{"formula": "NbWS₃Te", "sg": "P3m1, No. 156", "case": "neutral V(W) defect, supercell size: 24 atoms, reference: pure elements", "xc": "PBE+D3(BJ)", "formation energy E_f [eV]": 6.04}
{"formula": "Ba₄Sn₂TiNbO₁₂", "sg": "I4/mmm, No. 139", "xc": "SevenNet-l3i5 (machine-learned potential)", "cell volume per atom [Å3/atom]": 14.4}
{"formula": "hexagonal LiO", "measured": "volume = 8.47 Å³/atom (diffraction)", "xc": "GGA-PBE", "cell volume per atom [Å3/atom]": 8.3}
{"formula": "LiNO₂", "sg": "Imm2, No. 44", "measured": "LiNO2 (phase not stated): formation enthalpy = -372.4 kJ/mol (298 K)", "xc": "GGA-PBEsol", "remark": "doubtful: it includes the strain energy of another functional's geometry", "heat of formation [eV per atom]": -0.98}
{"formula": "In₃Sb₂P", "sg": "I-4m2, No. 119", "xc": "GGA-PBE", "heat of formation [eV per atom]": -0.10}
{"formula": "rhombohedral perovskite CsGeBr₃", "measured": "a = 7.899, c = 9.998 Å (powder X-ray diffraction)", "xc": "GGA-PBEsol", "a [Å]": 7.753, "unit cell dimension c [Å]": 9.596}
{"formula": "lutetium iron gallium oxide (LuFeGaO₄)", "sg": "Cm, No. 8", "xc": "vdW-DF", "remark": "doubtful", "density of states within about 0.4 eV of the Fermi energy [states/eV per atom]": 0.413, "spin polarisation near the Fermi level [%]": -93.85}
{"formula": "GaB₃SbP₃", "sg": "R3m, No. 160", "xc": "GGA-PBEsol", "frequency of the highest optical mode at Γ in the computed cell [1/cm]": 691.0, "enthalpy of mixing ΔH_mix from the P-43m end members GaB₃P₄ and GaB₃Sb₄ [meV atom⁻¹]": 91.20}
{"formula": "Cu3Au-type PtNi₃", "case": "(111) surface, thickness t = 8.4 Å", "xc": "GGA-PBE", "surface energy σ [J/m^2]": 1.77}
{"formula": "CuZnAsBr", "sg": "R3m, No. 160", "case": "2D form, 2-layer-thick film", "xc": "r²SCAN", "density of states within about 0.2 eV of the Fermi energy [states/eV per atom]": 0.237}
{"formula": "Bi₃SbSeTe₅", "sg": "Cm, No. 8", "case": "2D form, 2-layer-thick film", "xc": "r2SCAN+rVV10", "remark": "doubtful", "E_vac − E_CBM [eV]": 4.63}
{"formula": "hcp Cu", "sg": "P6₃/mmc, No. 194", "case": "(11-20) surface, thickness t = 3.8 Å", "measured": "Cu (Fm-3m): work function = 4.4 eV (solid, thermionic emission)", "xc": "GGA-PBE", "WF [eV]": 4.55}